{"compound": "hexagonal rhenium diboride", "experiment": "volume = 9.08 Å³/atom (diffraction)", "method": "PET-OMat-S (machine-learned potential)", "volume per atom [Å³ per atom]": 9.2}
{"compound": "Co3 Li4 Ni1 O8", "space_group": "R-3m", "method": "PET-OMat-S (machine-learned potential)", "volume per atom [Å³ per atom]": 8.3}
{"compound": "O8 Si3 Sn1", "space_group": "Immm", "method": "SevenNet-l3i5 (machine-learned potential)", "volume per atom [Å³ per atom]": 9.1}
{"compound": "RuNi", "space_group": "R-3m", "method": "PET-OMat-S (machine-learned potential)", "volume per atom [Å³ per atom]": 12.5}
{"compound": "Cr3 Ga1", "space_group": "Pm-3n", "experiment": "volume = 12.58 Å³/atom (diffraction)", "method": "GGA-PBEsol", "volume per atom [Å³ per atom]": 11.7}
{"compound": "γ-nickel", "experiment": "volume = 10.94 Å³/atom (diffraction)", "method": "r²SCAN", "volume per atom [Å³ per atom]": 10.5}
{"compound": "Cr1 Mo1 N2", "space_group": "Cm", "system": "+2.4% biaxial strain in the (100) plane", "method": "GGA-PBEsol", "volume per atom [Å³ per atom]": 9.2}
{"compound": "Nb1 Si6 Ta2", "space_group": "C222", "method": "r²SCAN", "volume per atom [Å³ per atom]": 14.5}
{"compound": "β-GaSe", "space_group": "P63/mmc", "experiment": "volume = 24.24 Å³/atom (diffraction)", "method": "PBE+D3(BJ)", "volume per atom [Å³ per atom]": 24.5}
{"compound": "Fe3 Ga1 N1", "space_group": "Pm-3m", "method": "GGA-PBE", "volume per atom [Å³ per atom]": 11.0}
{"compound": "ZrSe2 (zirconium(IV) selenide)", "space_group": "P4_2/nmc", "method": "LDA", "volume per atom [Å³ per atom]": 22.8}
{"compound": "Al2 As1 Ga3 P4", "space_group": "Cm", "system": "+2% uniaxial strain along [001]", "method": "GFN1-xTB (tight binding)", "volume per atom [Å³ per atom]": 22.4}
{"compound": "Hf1 O6 Sn1 Sr2", "space_group": "P4/mmm", "method": "SevenNet-0 (machine-learned potential)", "volume per atom [Å³ per atom]": 14.1}
{"compound": "WMoS4", "space_group": "P2/m", "method": "GFN1-xTB (tight binding)", "volume per atom [Å³ per atom]": 17.1}
{"compound": "C1 Mo1 N1 Ti3", "space_group": "Imm2", "system": "-1.5% uniaxial strain along [010]", "method": "CHGNet 0.3.0 (machine-learned potential)", "volume per atom [Å³ per atom]": 12.6}
{"compound": "Cd3 Hg1 S2 Se2", "space_group": "Pmm2", "method": "GGA-PBE", "volume per atom [Å³ per atom]": 28.1}
{"compound": "α-PbO", "space_group": "P4/nmm", "experiment": "volume = 19.68 Å³/atom (77 K, diffraction)", "method": "rev-vdW-DF2", "volume per atom [Å³ per atom]": 20.5}
{"compound": "Li2O", "space_group": "Fm-3m", "experiment": "volume = 8.19 Å³/atom (diffraction)", "method": "rigid-ion Morse (force field)", "volume per atom [Å³ per atom]": 8.2}
{"compound": "Al2 C4 Ta3 Ti3", "space_group": "P3m1", "method": "GGA-PBEsol", "volume per atom [Å³ per atom]": 12.7}
{"compound": "Ga2 S2 Se1", "space_group": "P-3m1", "system": "at 0.5 GPa", "method": "PBE+D3(BJ)", "volume per atom [Å³ per atom]": 22.4}
{"compound": "Al1 Ga1 O6 Sc2", "space_group": "P-6m2", "system": "+1.6% uniaxial strain along [0001]", "method": "GGA-PBEsol", "volume per atom [Å³ per atom]": 10.7}
{"compound": "N2 Pb2 Zn1", "space_group": "I4/mmm", "method": "MACE-MPA-0 (machine-learned potential)", "volume per atom [Å³ per atom]": 18.9}
{"compound": "ZrC", "space_group": "P-6m2", "experiment": "ZrC (Fm-3m): volume = 12.98 Å³/atom (298 K, diffraction)", "method": "GGA-PBE", "volume per atom [Å³ per atom]": 13.6}
{"compound": "Al2TeSe", "space_group": "R3m", "method": "PBE+D3(BJ)", "volume per atom [Å³ per atom]": 27.4}